Simulation summary

According to GLLB-SC, Ta2O5 [Cmmm] (+1.5% uniaxial strain along [010]) has a hole effective mass (harmonic mean over directions) of 2.201 m0.

According to AM05, Al3B2P2As3 [R3m] has a hole effective mass (harmonic mean over directions) of 0.294 m0.

According to rev-vdW-DF2, BrCl2PSc2 [P2/m] (remark: doubtful) has a hole effective mass (harmonic mean over directions) of 2.493 m0.

At the PBE level, C2SiTi [P3m1] (P3m1 atomic arrangement with 38% mixed pairs) shows a hole effective mass (harmonic mean over directions) of 1.820 m0.

According to PBEsol, O6Sr2TeZn [C2/m] (+1.5% isotropic strain within the (001) plane) (remark: doubtful) has a hole effective mass (harmonic mean over directions) of 1.797 m0.

At the TASK level, NaMnBi [P4/nmm] (-1.5% biaxial strain in the (110) plane) shows a hole effective mass (harmonic mean over directions) of 0.325 m0 and a maximum spin magnetic moment on a single atom of 4.322 Bohr magnetons. Experimentally, unstrained NaMnBi (P4/nmm) has an ordered moment of 4.5 μB (for Mn, give or take 0.1, at 16 K, by neutron diffraction).

According to PBE, CdMnS2 [Cm] (remark: doubtful) has a hole effective mass (harmonic mean over directions) of 0.883 m0.

At the PBE level, LaH2Cl [P6/mmm] (remark: doubtful) shows a hole effective mass (harmonic mean over directions) of 0.383 m0.

At the PBEsol level, Ba3In2O3S3 [Imm2] shows a hole effective mass (harmonic mean over directions) of 1.183 m0.

According to PBEsol, In2Ga3P5 [R3m] has a hole effective mass (harmonic mean over directions) of 0.206 m0.

According to PBE, Pb6SnTe7 [R-3] (remark: doubtful) has a hole effective mass (harmonic mean over directions) of 0.086 m0.

According to r2SCAN+rVV10, Lu2ScAlO6 [I4/m] (remark: doubtful) has a hole effective mass (harmonic mean over directions) of 1.302 m0.

According to SCAN, BIn2N3 [P3m1] has a hole effective mass (harmonic mean over directions) of 0.253 m0.

According to PBE, CdS4Sc2 [I-42d] has a hole effective mass (harmonic mean over directions) of 0.851 m0.

At the PBEsol level, ordered InGa0.5Al0.5O3 [R3] (remark: doubtful) shows a hole effective mass (harmonic mean over directions) of 1.717 m0.

According to r2SCAN+D3(BJ), Ga3In3S2Se4 [Cm] (uniaxial strain ε = -2% along [100]) has a hole effective mass (harmonic mean over directions) of 0.299 m0, an energy relative to the unstrained structure of 1.047 meV per atom and an applied uniaxial stress (σ > 0 for tension) of -0.573 GPa.